First-principles data

Q: What does GGA-PBE give for HfZr (space group P-6m2) (under 4.5 GPa pressure)?
A: The mean density of states in a window of roughly ±0.2 eV centred on E$_{F}$ is 0.890 states/eV per atom and the average Fermi velocity is 3.092 10⁵ m/s.

Task: estimate the optB88-vdW result for Hf$_{2}$Nb$_{3}$CN$_{4}$ (space group Cm).
Answer: mean density of states in a window of roughly ±0.2 eV centred on E$_{F}$ 0.370 states/eV per atom

Task: estimate the r²SCAN result for Ta$_{2}$CS (space group R-3m) ((10-10) biaxial strain, ε = -1.2%).
Answer: mean density of states in a window of roughly ±0.2 eV centred on E$_{F}$ 0.364 states/eV per atom, average Fermi velocity 5.561 10⁵ m/s, E(ε) − E(0) 5.188 meV/atom and direction-averaged in-plane stress σ$_{ip}$ (positive for tension) -5.039 GPa

Q: What does LAK give for W$_{3}$Mo$_{2}$ (space group C2/m) ((001) biaxial strain, ε = +1.6%)?
A: The mean density of states in a window of roughly ±0.2 eV centred on E$_{F}$ is 0.428 states/eV per atom.

Task: estimate the GGA-PBEsol result for PtPdTe4 (space group P2/m) (-1% biaxial strain in the (001) plane).
Answer: mean density of states in a window of roughly ±0.2 eV centred on E$_{F}$ 0.451 states/eV per atom, E(ε) − E(0) 1.729 meV/atom and direction-averaged in-plane stress σ$_{ip}$ (positive for tension) -1.148 GPa

Task: estimate the optB88-vdW result for CaMoTe₂Cl (space group I4̄m2).
Answer: mean density of states in a window of roughly ±0.2 eV centred on E$_{F}$ 0.813 states/eV per atom

Q: What does rSCAN give for La$_{2}$Pd$_{2}$Pb (space group P4/mbm)?
A: The mean density of states in a window of roughly ±0.2 eV centred on E$_{F}$ is 0.594 states/eV per atom.

Q: What does DFT-LDA give for Sr2TiNbO6 (space group P4/mmm)?
A: The mean density of states in a window of roughly ±0.2 eV centred on E$_{F}$ is 0.193 states/eV per atom.

Q: What does rSCAN give for B2 PdAl (space group Pm-3m) (-1% biaxial strain in the (110) plane)?
A: The mean density of states in a window of roughly ±0.2 eV centred on E$_{F}$ is 0.301 states/eV per atom and the average Fermi velocity is 10.95 10⁵ m/s.

Task: estimate the PBE+D3(BJ) result for Hf$_{3}$Te$_{4}$ (space group R-3m) ((0001) biaxial strain, ε = -1.5%).
Answer: mean density of states in a window of roughly ±0.2 eV centred on E$_{F}$ 0.835 states/eV per atom and direction-averaged in-plane stress σ$_{ip}$ (positive for tension) -1.208 GPa

Task: estimate the SCAN result for Hf$_{2}$AgCd (space group P4mm).
Answer: mean density of states in a window of roughly ±0.2 eV centred on E$_{F}$ 0.333 states/eV per atom and average Fermi velocity 5.785 10⁵ m/s

Task: estimate the DFT-LDA result for NiPt (space group R-3m) ((0001) biaxial strain, ε = +2%).
Answer: mean density of states in a window of roughly ±0.2 eV centred on E$_{F}$ 1.683 states/eV per atom, average Fermi velocity 2.966 10⁵ m/s, DOS spin polarization near E$_{F}$ -64.42 % and largest on-site spin moment 0.768 μ_B
As measured, unstrained Ni0.5Pt0.5 (alloy, Fm-3m) has an ordered moment of 0.28 μB (for Ni, magnetic diffuse neutron scattering).

Q: What does vdW-DF-cx give for NbFeB (space group P-62m)?
A: The mean density of states in a window of roughly ±0.2 eV centred on E$_{F}$ is 0.686 states/eV per atom and the DOS spin polarization near E$_{F}$ is -0.64 %.

Task: estimate the GGA-PBE result for FePt2Ni (space group Pmmm) (+2.4% uniaxial strain along [001]).
Answer: mean density of states in a window of roughly ±0.2 eV centred on E$_{F}$ 1.012 states/eV per atom, average Fermi velocity 3.183 10⁵ m/s, DOS spin polarization near E$_{F}$ -43.80 % and largest on-site spin moment 3.076 μ_B

Q: What does GGA-PBE give for La$_{2}$NP (space group R-3m) (remark: doubtful)?
A: The mean density of states in a window of roughly ±0.2 eV centred on E$_{F}$ is 0.105 states/eV per atom.

Q: What does GGA-PBEsol give for NbMo$_{2}$ (space group P-3m1) ([1-100], [0001] shear strain component = +4.5%)?
A: The mean density of states in a window of roughly ±0.2 eV centred on E$_{F}$ is 0.548 states/eV per atom, the E(ε) − E(0) is 12.14 meV/atom and the shearing stress is 5.485 GPa.

Task: estimate the SCAN result for PtNiGeSi (space group Pm).
Answer: mean density of states in a window of roughly ±0.2 eV centred on E$_{F}$ 0.322 states/eV per atom

Q: What does GGA-PBEsol give for MoRh$_{9}$ (space group P-6m2)?
A: The mean density of states in a window of roughly ±0.2 eV centred on E$_{F}$ is 1.415 states/eV per atom.

Task: estimate the r²SCAN result for B27 TiSi (ε_[010] = +1.5%, uniaxial).
Answer: mean density of states in a window of roughly ±0.2 eV centred on E$_{F}$ 0.270 states/eV per atom, E(ε) − E(0) 2.356 meV/atom and uniaxial tensile stress (negative in compression) 3.457 GPa

Task: estimate the r²SCAN result for ThGa$_{2}$ (space group P6/mmm) ((0001) biaxial strain, ε = -0.75%).
Answer: mean density of states in a window of roughly ±0.2 eV centred on E$_{F}$ 0.246 states/eV per atom, average Fermi velocity 5.056 10⁵ m/s, E(ε) − E(0) 1.412 meV/atom and direction-averaged in-plane stress σ$_{ip}$ (positive for tension) -1.425 GPa

Task: estimate the r²SCAN+rVV10 result for Fe2Co3Ni3 (space group P-4m2) (-2.4% biaxial strain in the (001) plane).
Answer: mean density of states in a window of roughly ±0.2 eV centred on E$_{F}$ 0.673 states/eV per atom, DOS spin polarization near E$_{F}$ -58.80 % and largest on-site spin moment 2.934 μ_B

Task: estimate the revPBE result for HfFe2 (space group Fd-3m).
Answer: mean density of states in a window of roughly ±0.2 eV centred on E$_{F}$ 0.643 states/eV per atom, DOS spin polarization near E$_{F}$ -0.07 % and largest on-site spin moment 2.010 μ_B

Task: estimate the GGA-PBEsol result for Li$_{2}$BiVS$_{6}$ (space group R-3).
Answer: mean density of states in a window of roughly ±0.2 eV centred on E$_{F}$ 0.590 states/eV per atom

Task: estimate the RPBE result for Pd$_{2}$GeSi (space group P2$_{1}$/m) (ε_[010] = +2.25%, uniaxial).
Answer: mean density of states in a window of roughly ±0.2 eV centred on E$_{F}$ 0.272 states/eV per atom